First-principles data

Co4RuZr (#216), -2% isotropic strain within the (001) plane
functional: PBEsol
density ρ: 9.703 g/cm³
average nearest-neighbor distance: 2.441 Å
minimum distance from Co to its nearest neighbors: 2.299 Å
distance from Co to its farthest first-shell neighbor: 2.367 Å
relative change in the (001) interplanar spacing: 2.133 %

ZnCu2Sc3 (#123)
functional: PET-OMAD-S (machine-learned potential)
remark: without LO-TO splitting
top zone-centre optical mode: 227 1/cm

Zn4Lu (#139)
functional: r²SCAN
Θ_D (elastic): 239.5 K

NbSnBaNaO6 (#216)
functional: PBEsol
G_VRH: 96.37 GPa
Young's modulus (Voigt–Reuss–Hill average): 243.0 GPa
elastic stiffness constant C11: 329.4 GPa
elastic stiffness constant C12: 89.45 GPa
elastic stiffness constant C44: 83.22 GPa

Si5C2Ge3 (R3m)
functional: r²SCAN
volume: 16.6 Å³ per atom

AlGaBAs2P (#1), P1 atomic arrangement with 50% mixed pairs
functional: PET-OMat-S+D3(BJ) (machine-learned potential)
ΔH_f: -0.14 eV atom⁻¹

H4MnSb3NS6 (R3)
functional: r²SCAN
CBM effective mass: 0.63 m_0

NiCr5Se8 (#10), constrained to the Cr5NiS8 lattice
functional: HSE06
remark: doubtful
magnetic moment: 1.00 μ_B/atom

SbTeSe3 (#11)
functional: PBEsol
volume: 29.0 Å³ per atom

Y2CS (R-3m)
functional: r2SCAN-L
ΔH_f: -1.53 eV atom⁻¹

Au6MnHf (#12), uniaxially strained by +1.2% along [010]
functional: r²SCAN
magnetic moment: 0.57 μ_B/atom

layered lithium niobite, uniaxially strained by +3% along [1-100]
functional: HSE06
volume: 9.6 Å³ per atom
expt.: unstrained LiNbO2 (P63/mmc): volume 9.66 Å³/atom (diffraction)

Cd3HgTe4 (Fmm2), +0.75% uniaxial strain along [110]
functional: PBEsol
remark: doubtful: it relaxed to a cell whose proportions differ from the given one's by over 8%
harmonic average of the effective mass of holes over crystal directions: 0.068 m_0
elastic strain energy: 0.197 meV atom⁻¹
applied uniaxial stress (σ > 0 for tension): 0.291 GPa

Mg4HgSe2Te3 (#160), +1.6% axial strain along [11-20] at fixed cross-section
functional: r²SCAN
average nearest-neighbor distance: 2.707 Å
minimum distance from Hg to its nearest neighbors: 2.693 Å
distance from Hg to its farthest first-shell neighbor: 2.808 Å

AgNiPt4 (#123), alternating spin-up and spin-down (100) planes
functional: PBEsol
magnetic moment: 0.00 μ_B/atom

Fe2Te3O12 (#14)
functional: PBEsol
remark: not the ground state
isotropic aggregate V_S: 2.163 km/s
Θ_D (elastic): 288.0 K

Zn8S5Se2Te (P3m1)
functional: HSE06
a-axis length: 3.949 Å
cell length c: 25.86 Å
density ρ: 4.608 g/cm³
average nearest-neighbor distance: 2.386 Å

ZrSr2O2Te2 (#139)
functional: PBEsol
remark: doubtful
CBM effective mass: 0.46 m_0

Ir2NiCuAl6 (Amm2), at 2.5 GPa
functional: WC
DOS within ~0.2 eV of E_F: 0.333 states/eV per atom

C6H10F6N2Si (P2/c)
functional: r2SCAN+rVV10
volume: 9.0 Å³ per atom
expt.: volume 9.40 Å³/atom (100 K, diffraction)

Mo4Ta3 (#139)
functional: rSCAN
DOS within ~0.2 eV of E_F: 0.506 states/eV per atom

HfScNO2 (#24), +2% isotropic strain within the (001) plane
functional: mBEEF
calculated lowest direct bandgap: 2.916 eV

ZnBeSeTe (#160)
functional: PET-MAD-S 1.6 (machine-learned potential)
lowest zone-center optical phonon frequency (negative if imaginary): 66.01 1/cm

ZrHfGe2O8 (#8)
functional: SevenNet-0 (machine-learned potential)
remark: without LO-TO splitting
top zone-centre optical mode: 887 1/cm

In2Y6O (#225)
functional: HSE06
remark: doubtful: it includes the strain energy of another functional's geometry
ΔH_f: -0.97 eV atom⁻¹

Ni3Pt2Co2 (#166)
functional: PBEsol+DMFT
max. long-lived d moment (PM state): 1.452 Bohr magnetons
maximum instantaneous local moment of a d shell: 1.843 Bohr magnetons
quasiparticle mass renormalisation: 3.305

Ga2B2P3Sb (#160)
functional: r²SCAN
CBM effective mass: 0.23 m_0

tristrontium tungstate (#12)
functional: WC
CBM effective mass: 0.93 m_0

C10H10Cl2ZnN6O2 (#2), constrained to the C10H10Cl2HgN6O2 lattice
functional: GW (G0W0 from PBE)
calculated lowest direct bandgap: 5.290 eV

Bi2FeO6 (#58)
functional: r²SCAN
DOS within ~0.4 eV of E_F: 0.267 states/eV per atom
spin polarisation near the Fermi level: 2.54 %
max. atomic spin moment m_s: 2.275 Bohr magnetons

TiCo7 (P-6m2)
functional: PBEsol+SOC
remark: doubtful
magnetic moment: 1.06 μ_B/atom

Ca2CdPBi (#36), uniaxially strained by -2.25% along [100]
functional: PBEsol
volume: 25.9 Å³ per atom